First-principles data

Formula, Symmetry, Case, Theory, Remark, Result, measured
Rb2SeCl4I2, I4/m, -, r2SCAN meta-GGA, without LO-TO splitting, top zone-centre optical mode 260 1/cm, -
ZnTe, "F4̄3m, #216", ε_biax = -1% in the (001) plane, DFT (PBEsol), -, atomic volume 27.6 Å³ per atom, unstrained ZnTe (F-43m): volume 28.08 Å³/atom (diffraction)